DFT results

## h-BN [P63/mmc], +1.2% shear strain between [11-20] and [0001]
HSE12s results
theoretical band gap: 5.7 eV
experiment: unstrained BN (hexagonal layered, P63/mmc): band gap = 6.08 eV (two-photon excitation spectroscopy)

## Ba₂RuGaO₆ [Fm3̄m]
PBEsol+DMFT results
remark: not the ground state
largest lasting magnetic moment of any d shell in the paramagnetic regime: 2.333 μ_B
max. instantaneous d moment: 2.655 μ_B

## La₂MnCoSi₆ [Amm2], -2.25% biaxial strain in the (001) plane
r²SCAN results
remark: without LO-TO splitting
maximum zone-center phonon frequency (no LO-TO splitting): 399 1/cm

## Cs₂PdCl₆ [Fm3̄m]
optB88-vdW results
theoretical direct band gap: 1.389 eV

## LaIrP [P6₃/mmc]
TM results
remark: doubtful: the average over energy may be far from the value at the Fermi level itself, and can even change the other way
mean density of states in a window of roughly ±0.2 eV centred on EF: 0.838 states/eV per atom

## Ba₂NF [R3̄m], at 2 GPa
r²SCAN results
average volume per atom: 22 A^3/atom

## ordered In₀.₂Ga₀.₈Sb [R3m], at 1.5 GPa
HSE06 results
average volume per atom: 29 A^3/atom

## Cd6S2TeSe3 [Cm]
Stillinger-Weber (force field) results
average volume per atom: 28 A^3/atom